Simulation summary

Q: What does HSE06 give for tetragonal Pd4W [I4/m, #87]?
A: The average volume per atom is 15 Å³/atom.

Q: What does MACE-MPA-0 (machine-learned potential) give for BaB2GeO6 [R-3] (+1.5% uniaxial strain along [0001])?
A: The average volume per atom is 12 Å³/atom.

Q: What does PBEsol give for cubic NiMn2Cr [Fm-3m, #225] (remark: doubtful)?
A: The average volume per atom is 11 Å³/atom.

Q: What does MACE-MPA-0 (machine-learned potential) give for hexagonal LiCaP [P63/mmc, #194]?
A: The average volume per atom is 19 Å³/atom.

Q: What does TPSS give for orthorhombic Zr4N [Cmmm, #65]?
A: The average volume per atom is 19 Å³/atom.

Task: estimate the r2SCAN result for orthorhombic Ag2GeSe2Te [Cmc21, #36].
Answer: average volume per atom 28 Å³/atom

Task: estimate the PET-MAD-S 1.6 (machine-learned potential) result for Pd7Te [Fm-3m].
Answer: average volume per atom 16 Å³/atom

Q: What does PBEsol give for Hg2ZnSe3 [P3m1] (at 2 GPa)?
A: The average volume per atom is 26 Å³/atom.

Q: What does BLYP+U give for tetragonal Ru2YP2 [I4/mmm, #139]?
A: The average volume per atom is 17 Å³/atom.

Q: What does LDA give for tetragonal CaMg5N2Bi2 [I4/mmm, #139]?
A: The average volume per atom is 17 Å³/atom.

Task: estimate the r2SCAN result for monoclinic BiLaNa2Te4 [P2/m, #10].
Answer: average volume per atom 34 Å³/atom

Task: estimate the HSE06 result for Li2InAlSe4 [I-4].
Answer: average volume per atom 25 Å³/atom

Q: What does GFN1-xTB (tight binding) give for aluminium arsenide (AlAs) ((111) in-plane biaxial strain of +0.5%)?
A: The average volume per atom is 22 Å³/atom.
As measured, unstrained AlAs (F-43m) has a volume of 22.67 Å³/atom (diffraction).

Q: What does r2SCAN give for hexagonal Ga4SrBa3Si4 [P-6m2, #187] (-1.5% [0001] uniaxial strain)?
A: The average volume per atom is 26 Å³/atom.

Task: estimate the HSE06 result for YScAg2S4 [Cmm2].
Answer: average volume per atom 21 Å³/atom

Task: estimate the SevenNet-0 (machine-learned potential) result for Co2FeAl [Fm-3m] (-2% biaxial strain in the (001) plane).
Answer: average volume per atom 11 Å³/atom